First-principles data

orthorhombic AlSbO₄ (Pbcn) / DFT (r2SCAN) / atomic volume: 9.9 Å³/atom
orthorhombic VAgCaO₄ (Pnma) / DFT (r2SCAN) / atomic volume: 13.8 Å³/atom [experiment: volume 13.83 Å³/atom (diffraction)]